{"compound": "InGaNSb", "space_group": "Pmn21", "system": "(100) surface, 5.7 Å film", "method": "DFT-LDA", "calculated E_g^dir [eV]": 0.748}
{"compound": "cubic AlCuNiZr(110)", "space_group": "F-43m", "system": "4.3 Å thick film", "method": "HSE12s", "calculated E_g^dir [eV]": 0.395}
{"compound": "Ga5P2AsSb2", "space_group": "Imm2", "method": "HISS", "calculated E_g^dir [eV]": 1.235, "directionally averaged hole effective mass (harmonic mean) [m_e]": 0.160}
{"compound": "rhombohedral SnInBr3(10-10)", "space_group": "R-3", "system": "8.9 Å thick film", "method": "optPBE-vdW", "calculated E_g^dir [eV]": 2.358}
{"compound": "monoclinic HgCd2Te3(010)", "space_group": "Cc", "system": "20.7 Å thick film", "method": "HISS", "calculated E_g^dir [eV]": 1.648}
{"compound": "tetragonal hafnium germanate(100)", "space_group": "P-42_1m", "system": "11.6 Å thick film", "method": "HISS", "calculated E_g^dir [eV]": 5.843}
{"compound": "Rb2ZrBr6", "system": "(111) film, about 12 Å thick (on the ordered crystal's own axes), with K for the outermost Rb", "method": "HISS", "calculated E_g^dir [eV]": 4.482}
{"compound": "Sc5SbSe5", "system": "(100) film, about 12 Å thick (on the ordered crystal's own axes), with Bi for the outermost Sc", "method": "HSE06 hybrid DFT", "calculated E_g^dir [eV]": 0.912}
{"compound": "tetragonal Al2BaTe4(101)", "space_group": "P4/nbm", "system": "13.1 Å thick film", "method": "HISS", "calculated E_g^dir [eV]": 2.696}
{"compound": "trigonal SnInScF6", "space_group": "P3", "system": "sheet, layer count 2", "method": "DFT-LDA", "calculated E_g^dir [eV]": 2.340}
{"compound": "Al2CaSe4", "system": "(100) film, around 7 Å in thickness, indices relative to the ordered structure's axes, outermost Se exchanged for Te", "method": "HSE06 hybrid DFT", "calculated E_g^dir [eV]": 3.347}
{"compound": "monoclinic Ge3AsP2", "space_group": "C2/m", "system": "sheet, layer count 2", "method": "rVV10", "calculated E_g^dir [eV]": 0.990}
{"compound": "Pb2CdSeTe2", "space_group": "Imm2", "system": "(010) surface, 9.3 Å film", "method": "MS-PBEl", "calculated E_g^dir [eV]": 0.515}
{"compound": "trigonal SnLaSbO6", "space_group": "P312", "method": "r2SCAN meta-GGA", "calculated E_g^dir [eV]": 4.111}
{"compound": "monoclinic PdTeI2", "space_group": "P2_1/m", "system": "sheet, layer count 2", "method": "HSE06+D3(BJ)", "calculated E_g^dir [eV]": 0.864}
{"compound": "cubic cadmium polonide(110)", "space_group": "F-43m", "system": "7.1 Å thick film", "method": "HSE06 hybrid DFT", "calculated E_g^dir [eV]": 1.532}
{"compound": "monoclinic SnGeO3", "space_group": "P2_1/c", "system": "sheet, layer count 2", "method": "HSE06 hybrid DFT", "calculated E_g^dir [eV]": 3.118, "directionally averaged hole effective mass (harmonic mean) [m_e]": 1.029}
{"compound": "trigonal WAl2O6", "space_group": "P-31m", "method": "sX-LDA", "calculated E_g^dir [eV]": 3.974}
{"compound": "InGaPAs", "space_group": "Pmm2", "system": "(010) surface, 6.1 Å film", "method": "HSE06 hybrid DFT", "calculated E_g^dir [eV]": 1.412}
{"compound": "In5NP2As2", "space_group": "Cm", "system": "(010) surface, 4.1 Å film", "method": "HISS", "calculated E_g^dir [eV]": 2.670}
{"compound": "monoclinic SnGeS2Se2", "space_group": "P2_1/m", "system": "sheet, layer count 4", "method": "HSE06 hybrid DFT", "calculated E_g^dir [eV]": 1.121, "directionally averaged hole effective mass (harmonic mean) [m_e]": 0.441}
{"compound": "CdZn2Se3", "space_group": "P21/m", "system": "sheet, 2 layers", "method": "HSE06+D3", "calculated E_g^dir [eV]": 2.816}
{"compound": "rhombohedral calcium metagermanate", "space_group": "R-3", "method": "vdW-DF3-opt2", "calculated E_g^dir [eV]": 4.240}
{"compound": "orthorhombic Sr3AsSb(100)", "space_group": "Pmmn", "system": "4.7 Å thick film", "method": "HSEsol", "calculated E_g^dir [eV]": 0.491}
{"compound": "monoclinic CuAgO2(010)", "space_group": "P2_1/c", "system": "6.5 Å thick film", "method": "GGA-PBEsol", "calculated E_g^dir [eV]": 0.318}
{"compound": "orthorhombic GaHg2CsSe4(001)", "space_group": "I222", "system": "9.1 Å thick film", "method": "HSE06 hybrid DFT", "calculated E_g^dir [eV]": 2.753}
{"compound": "orthorhombic ordered Hg0.2Zn0.8Te(010)", "space_group": "Imm2", "system": "10.9 Å thick film", "method": "HSE06 hybrid DFT", "calculated E_g^dir [eV]": 1.910}
{"compound": "orthorhombic ordered In0.5Ga0.5Sb(110)", "space_group": "Pmn2_1", "system": "8.7 Å thick film", "method": "DFT-LDA", "calculated E_g^dir [eV]": 0.658, "measured": "bulk In0.5Ga0.5Sb (alloy, F-43m): band gap 0.34 eV"}
{"compound": "rhombohedral ZrBaP2(11-20)", "space_group": "R-3m", "system": "7.8 Å thick film", "method": "HSE12s", "calculated E_g^dir [eV]": 0.831}
{"compound": "scheelite-type scandium vanadate", "method": "GGA-PBEsol", "calculated E_g^dir [eV]": 2.377, "measured": "ScVO4 (I41/amd): optical gap 3.49 eV (77 K, lowest band of the luminescence excitation spectrum)"}
{"compound": "rhombohedral lithium niobite(11-20)", "space_group": "R3m", "system": "5.8 Å thick film", "method": "HSE06 hybrid DFT", "calculated E_g^dir [eV]": 0.750}
{"compound": "rhombohedral InZnPS(11-20)", "space_group": "R3m", "system": "16.0 Å thick film", "method": "HISS", "calculated E_g^dir [eV]": 2.510}